DFT results

compound, space group, case, theory, remark, result, measured
SrNiSn2Si, I4mm, -, PET-OMat-S (machine-learned potential), -, average volume per atom 22.4 Å³ per atom, -
ScInGaN3, P3m1, -0.75% [0001] uniaxial strain, LDA, -, calculated minimum vertical band gap 1.780 eV, -
Ta5Pd2, I4/mmm, "under biaxial strain of +2.4% in the (001) plane, other dimensions fixed", r²SCAN, -, mean distance to the closest neighbouring atom 2.812 Å; min. Pd–1NN distance 2.754 Å; largest Pd–ligand distance in the first coordination shell 3.364 Å, -
Lu2VAsO8, I-4m2, -, mBEEF, -, average volume per atom 12.8 Å³ per atom, -
BaCuInSi2, I-4m2, on the lattice of BaCuAlSi2, GGA-PBEsol, -, average DOS within approximately ±0.2 eV of the Fermi level 0.213 states/eV per atom, -
Rb2Au6Se3S, Cm, -, PET-MAD-S 1.6 (machine-learned potential), -, lowest optical-branch frequency at the BZ center (negative for an imaginary mode) 21.52 1/cm, -
Al2SSe2, C2/m, -, rev-vdW-DF2, -, hole conductivity effective mass (directional harmonic mean) 0.995 mₑ; modulus of rigidity (Hill average) 17.70 GPa; VRH-averaged elastic modulus E 44.62 GPa; structural energy difference relative to the Imm2 form 31.45 meV atom⁻¹; Hill-averaged Poisson ratio 0.260, -
La2InCuSi2, P-6m2, -, HSE06, -, average volume per atom 23.6 Å³ per atom, -
Sr2SnGaSi, Pm, -, PET-MAD-S 1.6 (machine-learned potential), without LO-TO splitting, highest-frequency Γ mode without LO–TO splitting 346 1/cm, -
Sr2HfPtO6, C2/m, +3% (001) biaxial strain, GGA-PBEsol, -, E_strain 16.93 meV atom⁻¹; mean in-plane normal stress in the tension-positive convention 7.015 GPa, -
InAl3AsSb3, R3m, -, SevenNet-0 (machine-learned potential), without LO-TO splitting, highest-frequency Γ mode without LO–TO splitting 301 1/cm, -
LaPtIrP2, I-4m2, -, GGA-PBEsol, -, ρ0λ within the basal plane 13.45 10⁻¹⁶ Ω m²; product of resistivity and electron mean free path along the c direction 19.10 10⁻¹⁶ Ω m²; Hill-averaged Poisson ratio 0.393, -
V2TaSn, Cmcm, "-2.25% biaxial strain in the (001) plane, other dimensions held", HSE06, -, calculated E_gap 0.00 eV, -
Hf2TiGeC4, P3m1, -, GGA-PBEsol, doubtful, εs 21.3, -
monoclinic gallium sesquioxide, -, -, GGA-PBEsol, -, average volume per atom 10.6 Å³ per atom, "volume = 10.44 Å³/atom (273 K, diffraction)"
Cs2Se2O5, P1, -, SevenNet-l3i5 (machine-learned potential), -, formation energy per atom -1.27 eV/atom, -